Calculated properties

Formula, Symmetry, Case, lab value, Functional, Remark, Result
KLuTe2, R-3m, on the lattice of KSmTe2, -, DFT-HSE06, -, computed VBM–CBM gap 2.3 eV
Mg₃STe₂, Imm2, -, -, PET-OMAD-S (machine-learned potential), -, V/N 29 Å3/atom
NiAs-type IrSn, -, under biaxial strain of +0.5% in the (112̄0) plane, -, DFT-r2SCAN, without LO-TO splitting, highest optical phonon frequency at Γ 171 cm-1
TaAgAl, I4mm, -, -, DFT-r2SCAN, -, basal-plane resistivity due to electron-phonon scattering at 300 K 22.54 uOhm cm; phonon resistivity ρ_ph parallel to c at T = 300 K 57.44 uOhm cm; EPC constant λ 0.543; electron MFP at 300 K 7.658 nm
Cu2ZnSnS4, I-4, +2.4% biaxial strain in the (001) plane, "unstrained Cu2ZnSnS4 (I-4): volume 20.02 Å³/atom (293 K, diffraction)", PBEsol+D3(BJ), -, V/N 19 Å3/atom
Ti₂Ni, I4/mmm, at the lattice parameters of Ti₂Pd, -, DFT-HSE06, without LO-TO splitting, highest optical phonon frequency at Γ 292 cm-1
KMgBi, P4/nmm, -, "a = 4.881, c = 8.377 Å (295 K, powder X-ray diffraction)", DFT-r2SCAN, -, cell length a 4.904 Å; lattice parameter c 8.398 Å; mass density 4.480 g/cm3; ⟨d_NN⟩ 3.220 Å; distance from potassium to the closest atom in its first coordination shell 3.673 Å; d_max from K to its first coordination shell 3.821 Å
Ti₃WRu₂, P4/mmm, -, -, vdW-DF3-opt2, -, formation energy per atom -0.5 eV atom⁻¹
Al₂SnSe, I4̄2d, "+3% (110) biaxial strain, out-of-plane dimension fixed", -, M08-SO, -, computed VBM–CBM gap 2.9 eV
CsNa₂CuO₂, I4/mmm, -, -, AM05, -, C11 67.20 GPa; C12 22.37 GPa; C13 32.94 GPa; C33 54.16 GPa; C44 4.83 GPa
α-PbO2-type SnO2, Pbcn, +1.6% biaxial strain in the (001) plane, -, DFT-r2SCAN, -, strain energy E_s 6.051 meV/atom; ⟨σ_∥⟩ (tension positive) 4.987 GPa
Sr₂ZnCuO₄, Amm2, -, -, DFT-r2SCAN, -, V/N 14 Å3/atom
SrPbS₂O₈, P3̄m1, -, -, DFT-HSE06, -, computed VBM–CBM gap 5.5 eV
Nb₄Pt, Fmmm, -, -, PET-MAD-S 1.6 (machine-learned potential), -, V/N 18 Å3/atom
Zn5S2SeTe2, R3m, -, -, PET-OMat-S (machine-learned potential), without LO-TO splitting, highest optical phonon frequency at Γ 308 cm-1
MgMoAu2, P4/mmm, on the lattice of MgMoIr2, -, DFT (LDA), -, density of electronic states g(E) within roughly 0.2 eV on either side of the Fermi level 0.403 states/eV per atom; average Fermi velocity 5.906 10⁵ m/s
Li2CdPbBr6, R3, -, -, DFT-PBEsol, -, Θ_D (elastic) 155.7 K
SrCu₂Te₂, I4/mmm, -, -, DFT-HSE06, -, cell length a 4.177 Å; lattice parameter c 14.18 Å; mass density 6.307 g/cm3; ⟨d_NN⟩ 2.842 Å; distance from copper to the closest atom in its first coordination shell 2.678 Å; d_max from Cu to its first coordination shell 2.954 Å
Ta₂TiCo₉, P3̄m1, under biaxial strain of -3% in the (0001) plane, -, PET-MAD-S 1.6 (machine-learned potential), without LO-TO splitting, highest optical phonon frequency at Γ 329 cm-1
LiSrSb, P6₃/mmc, -, -, mBJ, -, orientationally averaged effective hole mass (harmonic average) 0.263 m_e; median of the energy distribution of optical transitions 3.566 eV
Mg3Cd2O5, C2/m, -, -, DFT-r2SCAN, -, mean Cd-site bond distance (CN = 6) 2.305 Å
Y₂AsTe, R3m, -, -, r²SCAN+SOC, -, density of electronic states g(E) within roughly 0.2 eV on either side of the Fermi level 0.501 states/eV per atom; average Fermi velocity 3.900 10⁵ m/s
BaGa₂Te₄, Cccm, at the lattice parameters of SrGa₂Te₄, -, DFT-HSE06, -, computed VBM–CBM gap 1.2 eV
B₂CS, I4̄2d, -, -, DFT-r2SCAN, without LO-TO splitting, highest optical phonon frequency at Γ 1012 cm-1